With r2SCAN meta-GGA, we obtain for rock-salt SrS in Fm-3m a volume of 27.6 Å³/atom. In experiments on it, the volume is 27.27 Å³/atom (diffraction). Calculations on Ba<sub>2</sub>HfO<sub>12</sub>Sr<sub>2</sub>Zr<sub>3</sub> in P-1 with MACE-MPA-0+D3(BJ) (machine-learned potential) yield a transverse speed of sound in a polycrystal of 3.628 km/s and an elastic Debye temperature of 492.6 K. With DFT (PBEsol), we obtain for a (110) slab of zinc blende aluminum phosphide in F-43m (9.7 Å thin film) an ionization potential of 5.72 eV. With r²SCAN+D3(BJ), we obtain for a sheet of SnSSe in C2/m (3 layers) an electron affinity of 5.27 eV. With r²SCAN+rVV10, we obtain for a two-dimensional (2D) nanosheet of Bi<sub>2</sub>GeTe<sub>4</sub> in R-3m (thickness 1 layer) a mean distance to the nearest neighbour of 3.024 Å, a height between the outermost atoms of 11.02 Å and a lattice constant a of 4.321 Å. Calculations on a (110) slab of Li<sub>3</sub>PS<sub>2</sub>Se<sub>2</sub> in Fmm2 (14.4 Å thin film) with DFT (PBEsol) (remark: doubtful: it includes the strain energy of another functional's geometry) yield a surface energy of 0.33 J/m2. Calculations on a neutral Ta-on-Ti antisite in TiTaNbC3 in Cm (under +0.75% of biaxial strain in the (10-10) plane, 24-atom cell) with DFT-LDA yield a density of states within about 0.4 eV of the Fermi level of 0.323 states/eV per atom. With DFT (PBEsol), we obtain for L12 trinickel silicide a mean Fermi velocity of 1.638 10⁵ m/s. Calculations on GeSi<sub>3</sub>W<sub>2</sub> in Amm2 with MACE-MPA-0 (machine-learned potential) yield a bulk modulus of 271 GPa. With DFT (PBE), we obtain for a (001) slab of molybdenum ditelluride in Pa-3 (6.8 Å thin film) (remark: doubtful: the cells may differ in a second way, such as a distortion that only some of them made, so their differences needn't come from the stated change) a surface energy of -0.25 J/m2. Calculations on a (110) slab of AgAl<sub>2</sub>Co in P4/mmm (4.0 Å thin film) with DFT (PBEsol) yield a magnetic moment of 0.13 μB/atom. With DFT (PBEsol), we obtain for GaO<sub>3</sub>Sc in R3c a highest zone-centre vibration of the computed cell of 643.9 cm⁻¹. Calculations on a two-dimensional (2D) nanosheet of CaF<sub>2</sub>I<sub>2</sub>Sn in P4mm (thickness 1 layer) with HSE06@PBE yield a theoretical band gap of 3.16 eV. With r2SCAN meta-GGA, we obtain for the neutral V<sub>Ta</sub> defect in Na<sub>2</sub>O<sub>4</sub>TaZn in P-6m2 (32-atom supercell, referenced to the pure elements) a formation energy of 3.49 eV. With HSE06@PBE, we obtain for vacancy-ordered double perovskite cesium hexachloroplumbate(IV) a theoretical band gap of 2.52 eV. Calculations on a (110) slab of chernovite (yttrium arsenate) (7.5 Å thin film) with HSE06@PBE yield an electron affinity of 3.37 eV. With vdW-DF2, we obtain for a (110) slab of zinc blende indium phosphide (4.2 Å thin film) (remark: doubtful: it includes the strain energy of another functional's geometry) a surface energy of 0.50 J/m2. When it is measured, the surface energy is 0.86 J/m² (single crystal, (110) face, indentation bend fracture). With SevenNet-0 (machine-learned potential), we obtain for the neutral V<sub>O</sub> defect (5-fold site) in orthorhombic lanthanum scandate in Pnma (40-atom supercell, referenced to the pure elements) a formation energy of 6.94 eV. Calculations on a neutral O vacancy (site 3 of 5) in GeSiO4 in C2 (36-atom cell, from the pure elements) with SevenNet-l3i5 (machine-learned potential) yield a formation energy of 3.89 eV. With r2SCAN meta-GGA, we obtain for Na6SO5 in P3 an electron effective mass of 0.60 m_e. Calculations on Fe<sub>3</sub>Ni<sub>4</sub> in R-3m with DFT (PBEsol) yield a formation energy of 0.00 eV/atom. With DFT (PBE), we obtain for a (11-20) slab of iron palladium in R-3m (9.5 Å thin film) (remark: doubtful: differences from other cells or methods may come from unequal k-meshes, smearings or other settings) a largest spin moment on one atom of 3.031 μB. With PET-OMat-S (machine-learned potential), we obtain for CSi<sub>3</sub> in R3m a volume of 14.8 Å³/atom. Calculations on I substituting for S in MoTaS2Se2 in P-6m2 (1 in 8) with PBE+D3(BJ) yield a lattice constant a of 3.307 Å, a lattice constant c of 12.64 Å, a mean distance from the doped site to its 3 nearest neighbours of 2.820 Å and a change in volume per atom of 3.795 %. With PBEsol+D3, we obtain for a (100) slab of Al<sub>3</sub>PSb<sub>2</sub> in Imm2 (10.5 Å thin film) an ionization potential of 5.14 eV. Calculations on a (010) slab of titanium dioxide in Pnma (7.4 Å thin film) with HSE06 hybrid DFT yield an ionization potential of 8.78 eV. Experimentally, TiO2 (phase not stated) has an ionisation energy of 7.3 eV. Calculations on PtCu3 in Pm-3m with WC (remark: doubtful) yield a mean Fermi velocity of 5.462 10⁵ m/s. With DFT (PBEsol), we obtain for the neutral V<sub>Pt</sub> defect (next to 4 Ge, 4 Pt and 2 Si) in GePt<sub>2</sub>Si in Pmc2<sub>1</sub> (periodic cell with 32 atoms) a density of states within about 0.4 eV of the Fermi level of 0.258 states/eV per atom. Calculations on a neutral N interstitial in HfTiC2 in R-3m (28-atom cell, from the pure elements) with optB88-vdW (remark: doubtful: it includes the strain energy of another functional's geometry) yield a formation energy of 2.94 eV. With r2SCAN meta-GGA, we obtain for the neutral V<sub>Al</sub> defect in AlN<sub>4</sub>ScY<sub>2</sub> in R3m (periodic cell with 32 atoms) (remark: doubtful: the moment doesn't fit the electron count, so bands are partly filled on this k-mesh) a net spin moment of the cell of 2.852 μB and a largest spin moment on one atom of 0.344 μB. With DFT (PBEsol), we obtain for a (11-20) slab of AlGaN<sub>2</sub> in P3m1 (4.7 Å thin film) an electron affinity of 3.91 eV. Calculations on Al<sub>2</sub>Ga<sub>2</sub>O<sub>8</sub>Si in C2/m with DFT (PBEsol) (remark: without LO-TO splitting) yield a highest zone-center phonon of 900 cm-1.